GW (G0W0@PBEsol) gives trigonal Ca2NH (P-3m1) a calculated band gap of 2.60 eV.
DFT (PBEsol) predicts that orthorhombic NaMnH4 (Cmmm) has an energy of formation of 0.08 eV/atom.
TPSS gives hexagonal ZrSeTe (P-6m2) a density of states within about 0.2 eV of the Fermi level of 0.423 states/eV per atom.
DFT-LDA predicts that K3NaCr2O8 (P-3m1) (remark: doubtful) has a hole mass (harmonic mean over directions) of 4.251 m_e.
DFT (PBE) predicts that trigonal K2As2SnS6 (P-3) has a static permittivity of 12.3.
DFT (PBE) predicts that monoclinic Co2PtNiSi4 (Pm) ([100], [010] shear strain component = +4.5%) has a mean distance to the nearest neighbour of 2.292 Å, a shortest distance from Pt to its first shell of neighbours of 2.398 Å and a longest distance from Pt to its first shell of neighbours of 2.862 Å.
Measurements on V2O5 (shcherbinaite, Pmmn) at ambient pressure find a density of 3.36 g/cm³ (synthetic). DFT (PBEsol) gives tetragonal V2O5 (I4/mmm) (16 GPa) a lattice constant a of 4.898 Å, a lattice constant c of 7.950 Å, a density of 3.166 g/cm³, a mean distance to the nearest neighbour of 1.725 Å, a shortest distance from V to its first shell of neighbours of 1.679 Å and a longest distance from V to its first shell of neighbours of 1.759 Å.
MACE-MPA-0 (machine-learned potential) gives rhombohedral Fe5Pd3Pt2 (R-3m) (remark: without LO-TO splitting) a top optical phonon of 190 cm-1.
DFT (PBEsol) predicts that trigonal Na2CoGeO4 (P-3m1) has a density of states within about 0.2 eV of the Fermi level of 0.387 states/eV per atom.
DFT (PBE) gives monoclinic ordered Hf0.2Zr0.8N (C2/m) (remark: doubtful: it includes the strain energy of another functional's geometry) an energy of formation of -1.78 eV/atom.
In the lab, CdTe (F-43m) shows a shear modulus of 14.2 GPa. In the lab, CdTe (cubic, F-43m) shows a Young's modulus of 36.52 GPa. DFT (PBE) gives cinnabar-type CdTe a shear modulus (Hill average) of 15.46 GPa, a Young's modulus (Hill average) of 40.96 GPa, an elastic constant C11 of 56.18 GPa, an elastic constant C12 of 24.96 GPa, an elastic constant C13 of 32.04 GPa and an elastic constant C33 of 63.26 GPa.
DFT-LDA predicts that trigonal MnNbAs2 (P-3m1) has a density of states within about 0.2 eV of the Fermi level of 0.628 states/eV per atom, a mean Fermi velocity of 2.907 10⁵ m/s, a spin polarisation near the Fermi level of -17.82 % and a largest spin moment on one atom of 2.055 μB.
PET-OMat-S (machine-learned potential) gives tetragonal Ti2CrMoAl12 (P4/mmm) (remark: without LO-TO splitting) a top optical phonon of 368 cm-1.
PBE+D3(BJ) gives monoclinic InTaS2Se2 (Pm) (biaxial ε∥ = -0.5%, (100) plane) a longest distance from Ta to its first shell of neighbours of 2.688 Å and a strain normal to the (100) plane of 0.174 %.
optB88-vdW predicts that monoclinic MnFeP2S6 (C2) (remark: doubtful: it includes the strain energy of another functional's geometry) has an energy of formation of -0.48 eV/atom.
DFT (PBE) predicts that orthorhombic TaAl3 (Cmmm) (fixed TaW3 cell) has a density of states within about 0.2 eV of the Fermi level of 0.466 states/eV per atom and a mean Fermi velocity of 6.637 10⁵ m/s.
DFT (PBE) gives rhombohedral Ga5AlN6 (R3) (+1.6% [0001] uniaxial strain) a hole mass (harmonic mean over directions) of 0.464 m_e, an energy relative to the unstrained cell of 2.981 meV/atom and a uniaxial stress, positive in tension of 5.272 GPa.
DFT (PBEsol) predicts that MnCoNi2 (Pmmm) (+1% uniaxial strain along [100]) has a net moment of 0.00 μB/atom.
Measurements on SiO2 (P41212) at ambient pressure find a = 4.972, c = 6.922 Å (single crystal, 295 K, single-crystal X-ray diffraction). Measurements on SiO2 (cristobalite, tetragonal, P41212) at ambient pressure find a density of 2.3 g/cm³. DFT (PBEsol) predicts that low cristobalite (SiO2) (1.5 GPa) has a lattice constant a of 4.897 Å, a lattice constant c of 6.743 Å, a density of 2.468 g/cm³, a mean distance to the nearest neighbour of 1.621 Å, a shortest distance from Si to its first shell of neighbours of 1.621 Å and a longest distance from Si to its first shell of neighbours of 1.622 Å.
GFN1-xTB (tight binding) predicts that orthorhombic CoNi3Si8 (Pmmm) has a volume of 14.5 Å³/atom.
vdW-DF2 gives monoclinic LiLa2RuO6 (P21/c) (biaxial ε∥ = -2.25%, (010) plane) a mean electron mass of 1.55 m_e.
DFT (PBEsol) gives cubic ThNi2 (Fd-3m) an energy of formation of -0.37 eV/atom.
DFT (PBE) gives orthorhombic Ca2HfSnO6 (Amm2) a mean electron mass of 0.37 m_e.
DFT (PBEsol) gives orthorhombic CsO (Immm) (biaxial ε∥ = +1%, (100) plane) a lowest optical phonon at the zone centre (negative if imaginary) of 68.87 cm⁻¹, a mean electronic relative permittivity of 3.267 and a long-wavelength refractive index (mean over directions) of 1.808.
DFT (PBEsol) predicts that a sheet of ZrMoTe4 has a work function of 4.79 eV.
PET-MAD-S 1.6 (machine-learned potential) predicts that B1 NaCl (under uniaxial strain of +2% in the [001] direction, other dimensions fixed) has a lowest optical phonon at the zone centre (negative if imaginary) of 143.9 cm⁻¹.
DFT (PBEsol) predicts that CsTlF3 (Fm-3m) has a calculated smallest direct gap of 2.139 eV.
PBE+rVV10L predicts that VNbO4 (I-4m2) (no spin) has a density of states within about 0.4 eV of the Fermi level of 0.466 states/eV per atom.
DFT (PBEsol) gives rhombohedral LiAgTaNbO6 (R3) a volume of 11.4 Å³/atom.
SevenNet-l3i5 (machine-learned potential) predicts that rhombohedral PtAuZn2Ge2 (R-3m) has an energy of formation of -0.27 eV/atom.
PBE+U gives tetragonal KMn2Nb3O10 (P4/mmm) a volume of 14.7 Å³/atom.
PBEsol+D3(BJ) predicts that trigonal Te (P3121) (-2% biaxial strain in the (0001) plane) has an energy relative to the unstrained cell of 4.489 meV/atom and a mean in-plane stress, positive in tension of -1.206 GPa.